When AlTi2C MAX phase [#194] (in the Ti2GaC lattice) is calculated with DFT (PBEsol), the ρ(300 K) is 10.5 μΩ-cm. In the lab, unstrained AlTi2C (211 MAX phase, P63/mmc) shows a resistivity of 36 μΩ cm (300 K).
We ran PBE+D3 on In [Cmce] and found that its calculated bandgap is 0.00 eV. Experimentally, In (phase not stated) has a band gap of 0 eV (a metal, no gap).
When graphite (carbon) [#194] is calculated with GFN1-xTB (tight binding), the average volume per atom is 8.6 Å3/atom. In the lab, C (P63/mmc) shows a volume of 8.82 Å³/atom (diffraction).
We ran DFT (PBEsol) on AlInSc2N4 [#65] and found that its hole effective mass (harmonic mean over directions) is 0.289 m_0.
When Pb3Al [#221] is calculated with DFT (PBE), the calculated bandgap is 0.00 eV.
When α-scandium is calculated with DFT (PBEsol) (remark: without LO-TO splitting), the ω_max(Γ) is 236 cm^-1. When Sc (P63/mmc) is measured, the highest zone-centre phonon is 230.5 cm⁻¹ (inelastic neutron scattering).
When antifluorite Li2Te [Fm-3m] is calculated with PBE+D3(BJ), the hole effective mass (harmonic mean over directions) is 0.459 m_0.
When Ni2LaSi2 [#139] is calculated with DFT (PBEsol), the ρλ figure of merit for c-axis transport is 9.689 10⁻¹⁶ Ω m².
When WTaHf2N2 [#99] is calculated with r2SCAN+SOC, the calculated bandgap is 0.00 eV.
When AlBAs2 [#115] ((001) in-plane biaxial strain of +1%) is calculated with DFT (PBEsol), the electron effective mass is 0.48 m_0.
When wurtzite cadmium selenide [#186] is calculated with PBE0@PBE, the calculated minimum direct band gap is 2.182 eV. In experiments on it, the band gap is 1.74 eV (300 K).
When WMoGe [R3m] is calculated with WC, the near-Fermi-level density of states (DOS, window half-width ≈ 0.2 eV) is 0.576 states/eV per atom and the mean magnitude of the group velocity on the Fermi surface is 3.432 10⁵ m/s.
We ran PET-OMat-S (machine-learned potential) on GaBP2 [#115] and found that its average volume per atom is 15.9 Å3/atom.
We ran hybrid DFT (HSE06) on pyrite-type magnesium ditelluride and found that its calculated minimum direct band gap is 1.775 eV.
When wurtzite ZnS [P63mc] (-3% biaxial strain in the (0001) plane, other dimensions held) is calculated with DFT (r2SCAN), the hole effective mass (harmonic mean over directions) is 0.483 m_0, the elastic strain energy is 22.55 meV atom⁻¹ and the average in-plane normal stress (+ tensile, − compressive) is -6.282 GPa. As measured, unstrained ZnS (P63mc) has a hole mass of 0.49 m_e (in the basal plane, top).
When antifluorite lithium sulphide [#225] (pressurized to 15 GPa) is calculated with DFT (PBEsol), the average volume per atom is 12.0 Å3/atom. In experiments on Li2S (Fm-3m) at ambient pressure, the volume is 15.62 Å³/atom (diffraction).